First-principles data

DFT-LDA predicts that tetragonal Hf₂Rh (I4/mcm) has a density of states within about 0.2 eV of the Fermi energy of 1.220 states/eV per atom. In experiments on Ni3Al (Pm-3m), the ordered moment is 0.075 μB (cubic Cu3Au type (L1_2), for Ni, magnetisation). DFT (PBEsol) gives γ′-Ni3Al (Pm-3m) a density of states within about 0.2 eV of the Fermi energy of 0.893 states/eV per atom, a mean magnitude of the group velocity on the Fermi surface of 2.383 10⁵ m/s, a spin polarisation of the electronic states near the Fermi level of -38.61 % and a highest spin moment of any atom of 0.256 μ_B. r2SCAN meta-GGA predicts that tetragonal Pd₂InAl (P4/mmm) has a density of states within about 0.2 eV of the Fermi energy of 0.305 states/eV per atom and a mean magnitude of the group velocity on the Fermi surface of 9.295 10⁵ m/s. r2SCAN+rVV10 gives tetragonal CaRhCoP₂ (I4̄m2) ([110]–[001] shear strain: +4.5%) a density of states within about 0.2 eV of the Fermi energy of 0.448 states/eV per atom, a spin polarisation of the electronic states near the Fermi level of 25.23 %, a highest spin moment of any atom of 1.082 μ_B, a strain energy per atom of 8.485 meV per atom and a shear stress τ of 4.089 GPa. HISS predicts that MnP-type nickel monosilicide (+2.25% uniaxial deformation along [010]) has a density of states within about 0.2 eV of the Fermi energy of 0.162 states/eV per atom, a strain energy per atom of 2.994 meV per atom and a uniaxial normal stress (compression negative) of 3.167 GPa. DFT (PBEsol) predicts that ScIr2NiB (P4/mmm) has a density of states within about 0.2 eV of the Fermi energy of 0.186 states/eV per atom, a Voigt–Reuss–Hill shear modulus of 102.6 GPa, a Hill Young's modulus EH of 268.2 GPa, a stiffness matrix element C11 of 478.2 GPa, a stiffness matrix element C12 of 151.5 GPa and a stiffness matrix element C13 of 117.1 GPa. HSE06 hybrid DFT predicts that cubic In₄AsP₃ (Pm3̄m) (-2% uniaxial deformation along [110]) (remark: doubtful: the k-mesh, or the interpolation on it, may be too coarse) has a density of states within about 0.2 eV of the Fermi energy of 0.350 states/eV per atom. HSE06 hybrid DFT predicts that monoclinic Au₄AgIn (C2/m) (+1.6% uniaxial deformation along [001]) has a density of states within about 0.2 eV of the Fermi energy of 0.271 states/eV per atom, a strain energy per atom of 1.239 meV per atom and a uniaxial normal stress (compression negative) of 1.253 GPa. BEEF-vdW gives tetragonal TiCoSi (P4/nmm) a density of states within about 0.2 eV of the Fermi energy of 0.846 states/eV per atom, a Voigt–Reuss–Hill shear modulus of 90.99 GPa, a Hill Young's modulus EH of 231.8 GPa, a stiffness matrix element C11 of 252.5 GPa, a stiffness matrix element C12 of 144.9 GPa and a stiffness matrix element C13 of 101.7 GPa. DFT (PBEsol) gives Cr2Ni (Fmmm) a density of states within about 0.2 eV of the Fermi energy of 0.875 states/eV per atom, a mean magnitude of the group velocity on the Fermi surface of 3.303 10⁵ m/s, a Voigt–Reuss–Hill shear modulus of 94.15 GPa, a Hill Young's modulus EH of 252.9 GPa, a Poisson's ratio νH in the Hill approximation of 0.343 and a vL (polycrystal) of 6.892 km/s. DFT (PBEsol) gives CoVO3 (Cmcm) (remark: doubtful) a density of states within about 0.2 eV of the Fermi energy of 0.580 states/eV per atom, a spin polarisation of the electronic states near the Fermi level of -100 % and a highest spin moment of any atom of 2.259 μ_B. r2SCAN meta-GGA gives PdSn4 (Ccce) a density of states within about 0.2 eV of the Fermi energy of 0.325 states/eV per atom. HSE06 hybrid DFT gives LaNiAl4Ge2 (R-3m) (-2% biaxial strain in the (0001) plane) a density of states within about 0.2 eV of the Fermi energy of 0.169 states/eV per atom, a strain energy per atom of 10.53 meV per atom and a ⟨σ∥⟩ (tension positive) of -4.426 GPa. SOGGA gives WCu2Ni (Pmmm) a density of states within about 0.2 eV of the Fermi energy of 0.676 states/eV per atom, a Voigt–Reuss–Hill shear modulus of 67.67 GPa, a Hill Young's modulus EH of 184.6 GPa, a Poisson's ratio νH in the Hill approximation of 0.364, a vL (polycrystal) of 5.007 km/s and a polycrystalline shear wave velocity of 2.314 km/s. r2SCAN meta-GGA gives rhombohedral mercuric oxide (HgO) (R3m) (using the CdO cell parameters) a density of states within about 0.2 eV of the Fermi energy of 0.083 states/eV per atom. r2SCAN meta-GGA predicts that Sc3Te2Se (P-3m1) (-3% uniaxial strain along [0001]) has a density of states within about 0.2 eV of the Fermi energy of 0.716 states/eV per atom, a strain energy per atom of 4.204 meV per atom and a uniaxial normal stress (compression negative) of -1.932 GPa. OFR2 gives tetragonal tungsten digermanide (WGe₂) (I4/mmm) (ε_biax = +2% in the (001) plane, all other strains zero) a density of states within about 0.2 eV of the Fermi energy of 0.248 states/eV per atom, a mean magnitude of the group velocity on the Fermi surface of 4.197 10⁵ m/s, a strain energy per atom of 14.52 meV per atom and a ⟨σ∥⟩ (tension positive) of 8.515 GPa. DFT (PBEsol) gives tetragonal InGa (P4/mmm) (using the InSn cell parameters) a density of states within about 0.2 eV of the Fermi energy of 0.498 states/eV per atom. r2SCAN+SOC gives LaYPt2 (Amm2) (+0.8% biaxial strain in the (001) plane) a density of states within about 0.2 eV of the Fermi energy of 0.641 states/eV per atom, a mean magnitude of the group velocity on the Fermi surface of 4.614 10⁵ m/s, a strain energy per atom of 1.146 meV per atom and a ⟨σ∥⟩ (tension positive) of 0.982 GPa. r2SCAN+SOC gives rhombohedral Al₂Cu₃Ge (R3̄m) a density of states within about 0.2 eV of the Fermi energy of 0.348 states/eV per atom. vdW-DF3-opt1 predicts that tetragonal HfRhPtGa (I4̄m2) has a density of states within about 0.2 eV of the Fermi energy of 0.254 states/eV per atom and a mean magnitude of the group velocity on the Fermi surface of 3.102 10⁵ m/s. r2SCAN meta-GGA predicts that tetragonal yttrium dicarbide (+2% [110] uniaxial strain, lateral dimensions fixed) has a density of states within about 0.2 eV of the Fermi energy of 0.249 states/eV per atom, a mean magnitude of the group velocity on the Fermi surface of 9.457 10⁵ m/s, a strain energy per atom of 3.589 meV per atom and a uniaxial normal stress (compression negative) of 3.960 GPa. r2SCAN-L gives orthorhombic Mg₄NiRh (Cmmm) ((010) plane strained biaxially by -2%) a density of states within about 0.2 eV of the Fermi energy of 0.396 states/eV per atom, a strain energy per atom of 6.451 meV per atom and a ⟨σ∥⟩ (tension positive) of -2.840 GPa. TM predicts that cubic MgSrRh₄ (F4̄3m) has a density of states within about 0.2 eV of the Fermi energy of 1.086 states/eV per atom. HISS predicts that cubic NbCd₃ (Pm3̄m) (using the NbIr₃ cell parameters) has a density of states within about 0.2 eV of the Fermi energy of 0.246 states/eV per atom and a mean magnitude of the group velocity on the Fermi surface of 7.224 10⁵ m/s. HSE06 hybrid DFT predicts that tetragonal HfIr₂Ga (I4/mmm) ((001) plane strained biaxially by -0.8%) has a density of states within about 0.2 eV of the Fermi energy of 0.178 states/eV per atom, a mean magnitude of the group velocity on the Fermi surface of 10.81 10⁵ m/s, a strain energy per atom of 2.351 meV per atom and a ⟨σ∥⟩ (tension positive) of -2.889 GPa. DFT (PBEsol) predicts that monoclinic TiTaIr₂ (Pm) (using the ZrTaIr₂ cell parameters) has a density of states within about 0.2 eV of the Fermi energy of 0.734 states/eV per atom, a mean magnitude of the group velocity on the Fermi surface of 3.183 10⁵ m/s, an orientationally averaged unscreened plasma frequency of 3.990 eV and an orientation-averaged ρλ product of 11.96 10⁻¹⁶ Ω m². SCAN predicts that trigonal Sc₂S (P3̄m1) has a density of states within about 0.2 eV of the Fermi energy of 0.999 states/eV per atom and a mean magnitude of the group velocity on the Fermi surface of 2.419 10⁵ m/s. HSE06 hybrid DFT gives orthorhombic Sr₂Pd₂Ag (Immm) ([010]–[100] shear strain: +0.75%) a density of states within about 0.2 eV of the Fermi energy of 0.270 states/eV per atom, a strain energy per atom of 0.146 meV per atom and a shear stress τ of 0.251 GPa. r2SCAN+SOC gives hexagonal iron(II) sulfide (FeS) (P6₃/mmc) a density of states within about 0.2 eV of the Fermi energy of 0.784 states/eV per atom. LAK gives rhombohedral LaYSiSe (R3m) a density of states within about 0.2 eV of the Fermi energy of 0.156 states/eV per atom and a mean magnitude of the group velocity on the Fermi surface of 3.749 10⁵ m/s. HSE06 hybrid DFT gives orthorhombic Y₂Au₂Al (Cmmm) a density of states within about 0.2 eV of the Fermi energy of 0.469 states/eV per atom.